Crystal & Symmetry & experiment & Method & Volume [Å³ per atom] \\
\hline
DyFe6Si6 & #191 & - & DFT-PBE & 12.7 \\
NaCl-type YSb & - & volume = 29.28 Å³/atom (diffraction) & PET-OMat-S (machine-learned potential) & 29.9 \\